Calculated properties

We ran GGA-PBEsol on LiLaAg2 [P4/mmm] (under uniaxial strain of +0.8% in the [110] direction) and found that its atomic volume is 22.3 Å³ per atom.

Experiment gives unstrained ZnS (10-layer polytype, P63mc) a volume of 19.76 Å³/atom (diffraction). When 10H-zinc sulfide ((0001)-plane biaxial strain: +1.6%) is calculated with Stillinger-Weber (force field), the atomic volume is 20.0 Å³ per atom.

We ran GGA-PBE on CoNiSi2 [Pmn21] and found that its atomic volume is 12.0 Å³ per atom.

Measurements on HfN (Fm-3m) find a volume of 11.53 Å³/atom (diffraction). We ran LDA on HfN [P63/mmc] and found that its atomic volume is 11.1 Å³ per atom.

In the lab, AlTaO4 (C2/m) shows a volume of 11.73 Å³/atom (diffraction). We ran PET-MAD-S 1.6 (machine-learned potential) on aluminum tantalate (AlTaO4) [C2/m] and found that its atomic volume is 11.7 Å³ per atom.

When FeGa2Te4 [P-42m] is calculated with GGA-PBE, the atomic volume is 31.1 Å³ per atom.

We ran RPBE on GeSiCSn [Pmm2] (pressure: 5 GPa) and found that its atomic volume is 18.2 Å³ per atom.

When SnSe2 (P-3m1) is measured, the volume is 25.73 Å³/atom (diffraction). When CdI2-type tin diselenide is calculated with MACE-MPA-0+D3(BJ) (machine-learned potential), the atomic volume is 25.8 Å³ per atom.

In experiments on HfNi2 (Fd-3m), the volume is 13.72 Å³/atom (diffraction). When cubic Laves phase HfNi2 is calculated with PET-OMat-S (machine-learned potential), the atomic volume is 13.7 Å³ per atom.

When Li4SnSiP4 [Amm2] (pressure: 12 GPa) is calculated with GGA-PBEsol, the atomic volume is 15.1 Å³ per atom.

When CaZrPt6B [P4mm] is calculated with GGA-PBEsol, the atomic volume is 15.7 Å³ per atom.

When Ni3Au3Sn2 [Pmm2] is calculated with GGA-PBE, the atomic volume is 16.5 Å³ per atom.

Experimentally, ZrO2 (Pca21) has a volume of 11.28 Å³/atom (diffraction). We ran GGA-PBE on zirconia (ZrO2) [Pca21] and found that its atomic volume is 11.7 Å³ per atom.

We ran GGA-PBE on AgCuSn2 [P3m1] and found that its atomic volume is 21.5 Å³ per atom.

Experiment gives unstrained BaO2 (I4/mmm) a volume of 16.33 Å³/atom (diffraction). We ran GGA-PBEsol on CaC2-type barium peroxide ((100)-plane biaxial strain: -0.8%) and found that its atomic volume is 15.9 Å³ per atom.

Experimentally, Ni3P2O8 (P21/c) at ambient pressure has a volume of 10.65 Å³/atom (diffraction). When sarcopside-type Ni3P2O8 [P21/c] (at 3 GPa) is calculated with SevenNet-l3i5 (machine-learned potential), the atomic volume is 10.7 Å³ per atom.